First-principles data

r²SCAN gives Fe3Ge [Pm-3m] (remark: doubtful) a volume per atom of 12.4 A^3/atom. Measurements on Fe3Ge (P63/mmc) find a volume of 12.21 Å³/atom (diffraction). r²SCAN gives Ni<sub>4</sub>ZnGaN<sub>2</sub> [P-6m2] a volume per atom of 10.5 A^3/atom. GFN1-xTB (tight binding) predicts that Sn [Cmcm] (+1.5% biaxial strain in the (001) plane) has a volume per atom of 37.7 A^3/atom. Experimentally, unstrained Sn (I41/amd) has a volume of 27.06 Å³/atom (298 K, diffraction). MACE-MPA-0 (machine-learned potential) gives inverse Heusler Fe<sub>2</sub>CoGe (+1% biaxial strain in the (110) plane) a volume per atom of 12.0 A^3/atom. r²SCAN+D3(BJ) gives ZrPt<sub>2</sub>Se<sub>3</sub>Te<sub>3</sub> [P31m] a volume per atom of 26.7 A^3/atom. PBEsol predicts that Cu<sub>5</sub>Ge [R32] (+0.75% uniaxial strain along [11-20]) has a volume per atom of 11.9 A^3/atom. PBEsol gives MoTlOF2 [P4/mmm] (Pmmm order) a volume per atom of 14.2 A^3/atom. PBEsol gives Zn<sub>5</sub>OTe<sub>4</sub> [I-4] a volume per atom of 23.7 A^3/atom.